According to PBEsol, a sheet of CrCl3 (-1.5% biaxial strain in its plane) has an ionization energy of 6.4 eV.

At the PBE0@PBE level, Na₂Pb₂Cl₃I₃ (space group P4̄m2) (at 0.5 gigapascals) shows a calculated electronic band gap of 3.3 eV.

According to PBE, a sheet of GeBi2S2Te2 (remark: doubtful: the gap is so narrow that the bands may be crossed or inverted) has a calculated Eg (direct) of 0.275 eV.

At the PET-MAD-S 1.6 (machine-learned potential) level, wurtzite AlN (space group P63mc) (on the lattice of WN) shows a single-crystal elastic constant C11 of 411.8 GPa, a single-crystal elastic constant C12 of 164.9 GPa, a single-crystal elastic constant C13 of -138.3 GPa, a single-crystal elastic constant C33 of -316.7 GPa and a single-crystal elastic constant C44 of 45.19 GPa. Experiment gives unstrained AlN (P63mc) a C33 of 388.5 GPa (single crystal, 300 K). Experiment gives unstrained AlN (wurtzite, P63mc) a C11 of 411 GPa (single crystal, Brillouin scattering), a C12 of 148.4 GPa, a C13 of 99 GPa (298 K) and a C44 of 125 GPa (298 K).

At the HSE06 level, a sheet of WMoS₂Se₂ shows a calculated electronic band gap of 2.0 eV.

At the r2SCAN level, Ba₂InVO₆ (space group P3̄m1) shows a largest local spin magnetic moment μ_spin of 0.000 μB.

According to PBEsol, Y2InGaO6 (space group R3) has a calculated Eg (direct) of 2.978 eV.

According to GLLB-SC, thallium hexachlorostannate (Tl₂SnCl₆) (space group Fm3̄m) (at 1 gigapascals) has a calculated electronic band gap of 3.9 eV.

According to PBEsol, FeRu3PtNi3 (space group P-4m2) has a density of 12.43 g/cm^3, a mean NN distance of 2.531 Å, a lattice parameter along the a axis of 3.680 Å, a c lattice constant of 7.206 Å and an average of the 12 shortest interatomic distances from the Ru site of 2.600 Å.

At the PBEsol level, a sheet of BiSbTe3 (-3% biaxial strain in its plane) shows a conduction band minimum below the vacuum level of 3.9 eV.

At the PBEsol level, ordered Pt₂Ge₀.₂₅Si₀.₇₅ (space group Imm2) (at 4 gigapascals) shows a calculated electronic band gap of 0.0 eV.

According to PBE, L12 AuAg₃ (space group Pm3̄m) has a bulk modulus B of 107 GPa.